Calculated properties

- SrZnSb2 (space group Pnma): r2SCAN lattice constant a 23.11 Å, lattice constant b 4.395 Å, lattice constant c 4.437 Å, density 5.845 g/cm³, mean distance to the nearest neighbour 2.966 Å, shortest distance between two atoms 2.752 Å; vs measured: a = 23.05, b = 4.37, c = 4.46 Å (diffraction, on the paper's own axes)
- Nb2Co3Ag (space group Ama2): HSE06 density of states within about 0.4 eV of the Fermi level 0.648 states/eV per atom
- Ge3Si6C (space group R3m): SevenNet-l3i5 (machine-learned potential) formation energy 0.2 eV/atom
- tetragonal Ti<sub>2</sub>WMn<sub>3</sub> (space group No. 123): PBEsol (remark: doubtful: the average over energy may be far from the value at the Fermi level itself, and can even change the other way) density of states within about 0.4 eV of the Fermi level 0.673 states/eV per atom